Co2P2O7 in P21/c by HSE → calculated band gap 4.8 eV
monoclinic C5H5NO3S in P2_1/c by DD-RSH-CAM → calculated band gap 6.3 eV
tetragonal Zr3W2 in I4/mmm, +0.8% uniaxial deformation along [001] by HSE03 → calculated band gap 0.0 eV
tetragonal Fe7Rh3PdNi3 in P4mm by HISS → calculated band gap 0.0 eV
Ba2BiSbO6 in R-3 by vdW-DF2 → calculated band gap 1.7 eV
L12 FePd3 in Pm-3m, ferromagnetic order by HSE → calculated band gap 0.0 eV [observed: FePd3 (Pm-3m): band gap = 0 eV (a metal, no gap)]
tetragonal Mg2Zr2AgPdIn2 in P-4m2 by DFT-LDA → calculated band gap 0.0 eV
Cu3Ge in P63/mmc by MVS → calculated band gap 0.0 eV
δ-molybdenum mononitride in P6_3mc, under an applied pressure of 10 GPa by SOGGA → calculated band gap 0.0 eV [observed: MoN (P63mc) at ambient pressure: band gap = 0 eV (a metal, no gap)]
cubic PtIr3Al4 in Im-3m by HISS → calculated band gap 0.0 eV
tetragonal MoCr7 in I4/mmm, under an applied pressure of 6 GPa by DFT-LDA → calculated band gap 0.0 eV
Al2NP in R3m, +1.6% biaxial strain in the (10-10) plane by sX-LDA → calculated band gap 0.0 eV
tetragonal indium nitride (InN) in P4_2/mnm, (001) plane strained biaxially by -0.5% by B3PW91 → calculated band gap 1.1 eV [observed: InN (phase not stated): band gap = 0.7 eV (298 K, low doping, approximate)]
orthorhombic ordered Ge0.5Si3.5C in Imm2, +1.5% shear deformation between [010] and [001] by r²SCAN-L → calculated band gap 0.0 eV
tetragonal Al4PBiSb2 in I-42m by DFT-LDA → calculated band gap 0.6 eV
triclinic Fe8Pt6CoPd in P-1 by HSE → calculated band gap 0.0 eV
tetragonal Ta2FeZn in P4/mmm by GGA-PBEsol → calculated band gap 0.0 eV
AuFeClBr3 in P1 by revM11 → calculated band gap 7.1 eV
YB6 in Pm-3m, +3% uniaxial strain along [111], other dimensions held by r²SCAN → calculated band gap 0.0 eV
chalcopyrite zinc germanium arsenide, +0.8% uniaxial deformation along [100] by HSE → calculated band gap 1.0 eV [observed: unstrained ZnGeAs2 (chalcopyrite, I-42d): band gap = 1.16 eV]
tetragonal TiCoIrAg in P4_222 by GGA-PBEsol → calculated band gap 0.0 eV
hexagonal calcium oxide (CaO) in P6_3mc by GGA-PBEsol → calculated band gap 3.3 eV [observed: CaO (Fm-3m): band gap = 7.0 eV]
orthorhombic BeAg2GeTe4 in Ama2 by r²SCAN → calculated band gap 0.0 eV
triclinic C4H9NO2Se in P-1, +0.5% uniaxial deformation along [010] by HSE06+D3(BJ) → calculated band gap 5.1 eV